Computed values

Li2KSb in R3m was studied in HSE06, where its conduction-band effective mass equals 0.23 m₀.
Sn2Ca4SeO7 in Pm was studied in PBEsol, where its conduction-band effective mass equals 0.26 m₀.
Within HSE06, Mn2SrNAs in Cmcm (remark: doubtful: it relaxed to a cell whose proportions differ from the given one's by over 8%) is found to have a conduction-band effective mass of 0.69 m₀.
ordered Mo0.25W0.75O2 in Pm-3m was studied in HISS, where its conduction-band effective mass equals 0.89 m₀.
Hf2N2Se in P6_3/mmc was studied in PBEsol, where its conduction-band effective mass equals 0.42 m₀.
Within SCAN+rVV10, La4S4TeSe in C2/m is found to have a conduction-band effective mass of 0.67 m₀.
defect chalcopyrite cadmium gallium sulfide was studied in PBEsol (remark: doubtful), where its conduction-band effective mass equals 0.21 m₀. In the lab, it shows an electron mass of 0.21 m_e (single crystal, along c, 10 K, analysis of measured exciton spectra).
Cd3PbSeTe3 in Pmm2 was studied in PBEsol, where its conduction-band effective mass equals 0.25 m₀.
Nb2TaTe6H3 in Cm was studied in r2SCAN+D3(BJ)+SOC (remark: doubtful), where its conduction-band effective mass equals 0.48 m₀.
In2IClBr4 in P1 was studied in LDA (remark: doubtful), where its conduction-band effective mass equals 0.31 m₀.
Ba4AsBiO in I4mm was studied in r2SCAN+D3(BJ)-ATM, where its conduction-band effective mass equals 0.24 m₀.
Within HSE06, Al4NP3 in P3m1 is found to have a conduction-band effective mass of 0.22 m₀.
Cu3KO2 in P-3m1 was studied in r2SCAN, where its conduction-band effective mass equals 1.15 m₀.
lithium aluminum ditelluride in P-3m1 was studied in PBEsol, where its conduction-band effective mass equals 0.26 m₀.
Within r2SCAN+SOC, SnSrBaS4 in Ama2 is found to have a conduction-band effective mass of 0.52 m₀.
Within AM05, Mn2SnO4 in Cmmm is found to have a conduction-band effective mass of 0.36 m₀.
Within r2SCAN, SnSi5C6 in P-4m2 (remark: doubtful: two programs disagree under PBEsol) is found to have a conduction-band effective mass of 0.29 m₀.
BiIr2Zr2Sb in P-4m2 was studied in PBEsol, where its conduction-band effective mass equals 0.19 m₀.
Mg4RbP2As in P4/mmm was studied in mBJ, where its conduction-band effective mass equals 0.44 m₀.
Ir3P3I5Cl in P31m was studied in r2SCAN+rVV10 (remark: doubtful: the gap is so narrow that the bands may be inverted), where its conduction-band effective mass equals 0.39 m₀.
Within OFR2, SnCdPb2Se4 in R3m is found to have a conduction-band effective mass of 0.14 m₀.
Within OFR2, ZnAlBiTe in R3m is found to have a conduction-band effective mass of 0.04 m₀.
Zn2CdMgSe4 in Amm2 was studied in PBEsol, where its conduction-band effective mass equals 0.10 m₀.
CsRbLi2Te2 in P4mm was studied in HSE06, where its conduction-band effective mass equals 0.26 m₀.